At the DFT-r2SCAN level, GaBiV2O8 in P-1 (on the lattice of InGaV2O8) shows a calculated band gap of 1.45 eV.
According to PBEsol+U, triclinic copper(II) metavanadate (CuV2O6) in P-1 (biaxial ε_∥ = -1.6%, (001) plane) has a largest atomic spin magnetic moment of 0.677 Bohr magnetons. Experimentally, unstrained CuV2O6 (triclinic, P-1) has an ordered moment of 0.7 μB (for Cu, 0 K, powder neutron diffraction with NMR extrapolation).
According to DFT-r2SCAN, rhombohedral ordered Mg0.2Cd0.8S0.8Te0.2 in R3m (uniaxial strain ε = +1.2% along [0001]) has an E_strained − E_unstrained of 0.774 meV atom⁻¹ and a uniaxial stress (tension positive) of 0.785 GPa.
According to DFT-PBEsol, Cs2VF2I4 in I4/mmm has a formation enthalpy of -1.74 eV/atom.
According to BEEF-vdW, hexagonal C1 In2 Mo2 in P6_3/mmc (biaxial ε_∥ = +1%, (0001) plane) has a calculated band gap of 0.00 eV.
At the DD-r²SCANH level, monoclinic Br1 C1 Ca2 I1 N1 P1 in Pm shows a calculated band gap of 4.51 eV.
At the DFT-PBEsol level, orthorhombic Ag2 S4 Sn1 Sr1 in I222 (uniaxial strain ε = -1.6% along [010]) shows a volume per atom of 23.0 Å³ per atom.
At the DFT-HSE06 level, chalcopyrite copper gallium ditelluride (uniaxial strain ε = +1.5% along [100]) shows a lattice parameter c of 11.97 Å, a crystal density of 5.806 g/cm^3, an average distance from each atom to its closest neighbor of 2.612 Å, a min. Te–1NN distance of 2.601 Å, a d_max from Te to its first coordination shell of 2.646 Å and a strain averaged over the two transverse directions of -0.503 %. When unstrained CuGaTe2 (chalcopyrite, I-42d) is measured, a = 6.016, c = 11.927 Å and the density is 5.99 g/cm³.
According to rMS-RPBEl, C4H7N3Te2 in P21/c (remark: doubtful: it includes the strain energy of another functional's geometry) has a formation enthalpy of 0.12 eV/atom.
At the DFT-PBEsol level, rhombohedral ordered Rb0.5K0.5ClF6 in R-3 shows a volume per atom of 15.0 Å³ per atom.
According to HSE06+BSE, rhombohedral B2 Cd1 Ge1 O6 in R-3 has a real part of the complex refractive index at 589 nm with excitonic effects of 1.879.
At the DFT-PBEsol level, tetragonal Hf4 N4 W1 in I4/m (biaxial ε_∥ = +2.4%, (100) plane) shows a volume per atom of 12.4 Å³ per atom.
At the GFN1-xTB (tight binding) level, 21H-carborundum (+2% (0001) biaxial strain, out-of-plane dimension fixed) shows a CBM effective mass of 0.70 m₀. As measured, unstrained SiC (alpha, wurtzite, P63mc) has an electron mass of 0.6 m_e (300 K).
At the vdW-DF-cx level, monoclinic Br4 Cl2 Cs1 Li1 Te1 in C2 shows a CBM effective mass of 1.44 m₀.
At the PET-OMat-S (machine-learned potential) level, Mo2Ti3Hf2N7 in R3m shows a c44 of 167.5 GPa, a Voigt-Reuss-Hill Poisson ratio ν_VRH of 0.312, a longitudinal acoustic velocity (polycrystalline average) of 6.794 km/s, a transverse elastic wave velocity in the polycrystal of 3.554 km/s and an elastic Debye temperature θ_D of 543.5 K.
According to optB88-vdW, orthorhombic Ir1 Ta1 in Pmma (remark: doubtful: it includes the strain energy of another functional's geometry) has a formation enthalpy of -0.61 eV/atom.
At the DFT-r2SCAN level, monoclinic Al1 Ga2 P3 in Cm shows a calculated band gap of 1.80 eV.
At the DFT-PBEsol level, rhombohedral Co1 O6 Sc2 V1 in R3 (remark: doubtful) shows a volume per atom of 10.4 Å³ per atom.
At the DFT-HSE06 level, orthorhombic In2 P4 Sn1 Zn1 in Fmm2 shows a volume per atom of 24.2 Å³ per atom.
At the DFT-PBEsol level, monoclinic Hf1 O5 W1 in Pm (biaxial ε_∥ = +1%, (001) plane) shows a calculated band gap of 1.47 eV.
At the HSE06+BSE level, cubic double perovskite Ba2ZnUO6 (remark: doubtful) shows a ground-state direct-exciton binding energy of 1.171 eV.
According to DFT-r2SCAN, monoclinic ordered Mg0.5Zn0.25Hg0.25S0.25Se0.75 in Pm has a harmonic average of the effective mass of holes over crystal directions of 0.340 m₀.
According to DFT-r2SCAN, tetragonal As2 Cu1 U1 in P4/nmm has a volume per atom of 18.9 Å³ per atom.
At the PET-OMat-S (machine-learned potential) level, monoclinic Ca1 S3 Zn2 in C2/m shows a volume per atom of 19.0 Å³ per atom.